Calculated properties

Q: What does r2SCAN give for orthorhombic Mg₇NaK₆H₈F₁₃ [Pmm2]?
A: The mean atomic volume is 12.5 A^3/atom.

Q: What does HSE06 give for PbTiO3 [Cmcm]?
A: The mean atomic volume is 12.3 A^3/atom.
Measurements on PbTiO3 (P4mm) find a volume of 12.62 Å³/atom (298 K, diffraction).

Task: estimate the HSE06+D3 result for monoclinic AlAgP₂S₆ [P2/c].
Answer: mean atomic volume 19.5 A^3/atom

Q: What does HSE06+D3 give for hexagonal MoSeS [P6₃mc]?
A: The mean atomic volume is 17.7 A^3/atom.

Task: estimate the r2SCAN result for Nb2B2C [P-3m1].
Answer: mean atomic volume 10.0 A^3/atom

Q: What does r2SCAN give for tetragonal ZnNiLa₂P₄ [I-42d]?
A: The mean atomic volume is 19.4 A^3/atom.

Task: estimate the HSE06 result for orthorhombic Ta₃TlO₈F₂ [Cmmm].
Answer: mean atomic volume 13.8 A^3/atom

Task: estimate the r2SCANh result for tetragonal Cu₂SrO₄ [I4₁/a].
Answer: mean atomic volume 11.9 A^3/atom

Q: What does r2SCAN+rVV10 give for arsenopyrite-type OsAsS?
A: The mean atomic volume is 16.3 A^3/atom.

Task: estimate the r2SCAN+rVV10 result for LaSb9As [P4/nmm].
Answer: mean atomic volume 28.6 A^3/atom

Q: What does r2SCAN give for orthorhombic Zr₂Sc [Cmcm]?
A: The mean atomic volume is 23.7 A^3/atom.

Task: estimate the r2SCAN result for tetragonal AlZn₂AgO₄ [I-42m].
Answer: mean atomic volume 12.1 A^3/atom

Task: estimate the r2SCAN result for cubic Mg₆P₃N [Ia-3].
Answer: mean atomic volume 19.0 A^3/atom

Q: What does r2SCAN give for Re7Ir [P-3m1]?
A: The mean atomic volume is 14.6 A^3/atom.

Task: estimate the r2SCAN+U result for Cs2InHfV3O12 [P213].
Answer: mean atomic volume 16.6 A^3/atom

Task: estimate the r2SCAN result for tetragonal Y₃NaSe₄ [I4/mmm].
Answer: mean atomic volume 24.1 A^3/atom

Task: estimate the r2SCAN result for monoclinic IrRhNdLaO₆ [Cm].
Answer: mean atomic volume 12.2 A^3/atom

Task: estimate the r2SCAN+rVV10 result for monoclinic SbClF₆ [C2/m].
Answer: mean atomic volume 15.5 A^3/atom

Q: What does r2SCAN give for rhombohedral V₃Sr₂Ba₂TlO₁₂ [R-3m]?
A: The mean atomic volume is 15.7 A^3/atom.

Q: What does HSE06 give for tetragonal LaPSe₄ [I4₁/acd]?
A: The mean atomic volume is 28.9 A^3/atom.

Task: estimate the r2SCAN result for tetragonal Sn₂Rb₂O₃ [P4₂/nnm].
Answer: mean atomic volume 23.2 A^3/atom
When Sn2Rb2O3 (R-3m) is measured, the volume is 23.07 Å³/atom (diffraction).

Task: estimate the r2SCAN+rVV10 result for ZnSnO2 [Pnnm].
Answer: mean atomic volume 15.5 A^3/atom

Task: estimate the r2SCAN result for Hf2ZrC3 [P-3m1].
Answer: mean atomic volume 12.7 A^3/atom

Q: What does r2SCAN+U give for paramelaconite (Cu₄O₃)?
A: The mean atomic volume is 11.9 A^3/atom.
Experiment gives it a volume of 12.09 Å³/atom (diffraction).

Task: estimate the r2SCAN result for rhombohedral Mg₃N₂ [R-3m].
Answer: mean atomic volume 14.4 A^3/atom

Q: What does r2SCAN give for trigonal Al₃Zr₅ [P-3m1]?
A: The mean atomic volume is 20.3 A^3/atom.

Task: estimate the r2SCAN+rVV10 result for MgPtS3 [R-3].
Answer: mean atomic volume 18.5 A^3/atom

Q: What does HSE06 give for fergusonite YNbO4 [C2/c]?
A: The mean atomic volume is 12.2 A^3/atom.
As measured, it has a volume of 12.22 Å³/atom (diffraction).

Q: What does HSE06+D3 give for PbSnTeSe [R3m]?
A: The mean atomic volume is 29.0 A^3/atom.

Task: estimate the HSE06 result for Li2Ca3O4 [R-3m].
Answer: mean atomic volume 11.9 A^3/atom

Q: What does r2SCAN+rVV10 give for HgBeSe2 [I-42d]?
A: The mean atomic volume is 22.1 A^3/atom.

Q: What does r2SCAN give for tetragonal Au₄Pt₂Ge [I4/mmm]?
A: The mean atomic volume is 16.6 A^3/atom.